First-principles data

crystal  space group  system  method  remark  average volume per atom [Å³/atom]  observed
tin fluoride SnF4  I-43m  -  LDA  -  11.9  SnF4 (I4/mmm): volume = 13.01 Å³/atom (diffraction)
ordered Ti1.5Hf1.5V  Immm  -  GGA-PBEsol  -  17.3  -
sodium silver thallium sulfide Na2AgTl3S6  C2/m  -  PET-MAD-S 1.6 (machine-learned potential)  -  21.7  -
intermetallic CaIrIn2  Cmcm  -  r²SCAN  -  22.5  -
Cd3ZnSSe3  P3m1  -  r²SCAN  -  26.5  -
Eu2Zn2GeSn  P-6m2  -  HSE12s  doubtful: it relaxed to a cell whose proportions differ from the given one's by over 8%  26.3  -
ordered In0.75Ga0.25N  I-42m  -  GGA-PBEsol  -  14.4  -
ordered W0.5Mo0.5Se2  Pm  -  HSE06+D3  -  20.3  -
RaSrBiSbO6  F-43m  -  MS-PBEl  -  16.1  -
In2GeS  Pmm2  -  PET-OMat-S (machine-learned potential)  -  29.1  -
C18H16Cl2N4Pd  P-1  at 2 GPa  HSE06+D3  -  9.5  C18H16Cl2N4Pd (P-1) at ambient pressure: volume = 10.46 Å³/atom (100 K, diffraction)
ordered Sn2.5Si0.5C2  R3m  -  rev-vdW-DF2  -  17.3  -
cesium potassium sodium telluride CsKNa2Te2  P2_1/m  -  MACE-MPA-0 (machine-learned potential)  -  38.2  -
intermetallic Fe5PtPd3Ni  P4mm  -0.5% equibiaxial strain in (100)  EAM (force field)  -  12.8  -
strontium iridium indium oxide Sr2IrInO6  C2/m  +0.75% equibiaxial strain in (001)  GGA-PBEsol  -  13.2  -
LaMn2Si2N  Cmmm  +0.5% [100] uniaxial strain  GGA-PBEsol  -  13.9  -
Ag3HfF7  Cm  +2.4% uniaxial strain along [100]  GGA-PBEsol  -  14.4  -
CaIn2GeO6  R-3  R-3 order with 40% unlike pairs  MACE-MPA-0 (machine-learned potential)  -  13.9  -
Pb2Cd6Se4Te3S  Fmm2  -  GGA-PBEsol  -  32.3  -
Ba2MgN6Si6O6  R-3  -  SevenNet-l3i5 (machine-learned potential)  -  14.5  -
intermetallic Ba3Pb4  Immm  -  r²SCAN  -  41.0  -
Ba3As2S8  P-3m1  +0.75% biaxial strain in the (0001) plane  r²SCAN  -  27.4  -
C6H6INO  P21  at 1 GPa  HSE06+D3  -  10.8  -
cubic quadruple perovskite LaMn7O12  -  at 6 GPa  GGA-PBEsol  -  9.7  -
ZrTiSnS6  R-3  R-3 order with 0% unlike pairs  rev-vdW-DF2  -  21.6  -
barium strontium zirconium oxide BaSrZr2O6  Amm2  -  rigid-ion Morse (force field)  doubtful  14.6  -
Pd3Si4  R-3m  -  r²SCAN  -  15.8  -
intermetallic LaZn3Al  I4mm  at 4 GPa  SevenNet-0 (machine-learned potential)  -  19.1  -
WPd2NiGe2  P-4m2  at 6 GPa  GGA-PBEsol  -  14.2  -
KAuH2S2  Pm  -  GGA-PBEsol  -  19.1  -
In3GaAs3P  P4/mmm  +1.2% biaxial strain in the (001) plane  MACE-MPA-0 (machine-learned potential)  -  22.2  -
V2CrSi6  C222  +2% biaxial strain in the (100) plane  r²SCAN  -  12.6  -